First-principles data

compound & symmetry & system & theory & remark & result & experiment \\
\hline
WMoSe₂Te₂ & P3m1 & neutral v_Mo, 24 atoms per supercell & hybrid DFT (HSE06) & - & net spin moment of the cell 0.000 μB; largest spin moment on one atom 0.000 μB & - \\
Co₃NiO₆ & R3 & - & DFT (PBEsol) & doubtful: it includes the strain energy of another functional's geometry & energy of formation -1.1 eV/atom & - \\
molybdenite (MoS₂) & P6₃/mmc & Fe_Mo, site fraction 1/8 & PBE+D3(BJ) & - & lattice constant a 3.146 Å; lattice constant c 12.01 Å; mean distance from the doped site to its 6 nearest neighbours 2.323 Å; change in volume per atom -0.588 % & - \\
FeB & Cmcm & (001) surface, 7.4 Å film & DFT (PBE) & - & net moment 0.7 μB/atom & - \\
Au & - & (110)-oriented film, thickness ~9 Å, Ag replacing the outermost Au atoms & DFT (PBEsol) & - & density of states within about 0.2 eV of the Fermi level 0.327 states/eV per atom & - \\
MgZnO₂ & Cm & Ga_Zn, biaxially strained by -1.5% in the (10-10) plane ({211} in cubic notation), substituted fraction 1/9 & DFT (PBEsol) & - & substitution energy -0.1 eV & - \\
CsSrBr₂Cl & Pm & - & PBEsol+SOC & doubtful: it includes the strain energy of another functional's geometry & energy of mixing from CsSrCl3 and CsSrBr3 in the Cm structure -1.980 meV/atom & - \\
alpha-Ti & P6₃/mmc & (0001) surface, t_film = 18.6 Å & DFT (PBE) & - & work function 4.4 eV & work function 4.45 eV ((0001) face) \\
CdBiO2Cl & P21/m & sheet, 2 layers & HSE06@PBE & - & ionization energy 7.9 eV & - \\
cubic Cs₂ZrI₆ & - & (111) surface, t_film = 6.7 Å & HSE06@PBE & - & electron affinity 3.1 eV & - \\
θ-TaN & - & Zr_Ta, site fraction 1/18 & DFT (PBEsol) & - & lattice constant a 2.935 Å; lattice constant c 2.875 Å; mean distance from the doped site to its 6 nearest neighbours 2.265 Å; change in volume per atom 0.675 % & - \\
In2GaAs3 & I-4m2 & - & DFT (PBEsol) & - & lattice constant a 4.197 Å; lattice constant c 17.94 Å & - \\
W₃MoS₈ & Pmm2 & neutral Mo_S (site 3 of 4), 24 atoms per supercell & DFT (PBE) & - & computed gap between filled and empty levels 0.000 eV & - \\
TiSnS₂Te₂ & P3m1 & - & PBE+D3(BJ) & doubtful & density of states within about 0.4 eV of the Fermi level 0.532 states/eV per atom & - \\
Li₂BiNbO₆ & R-3 & (11-20) surface, t_film = 7.9 Å & HSE06@PBE & - & ionization energy 8.4 eV & - \\
Al₃AsPSb & C222₁ & - & PBEsol+D3 & - & computed band gap 1.0 eV & - \\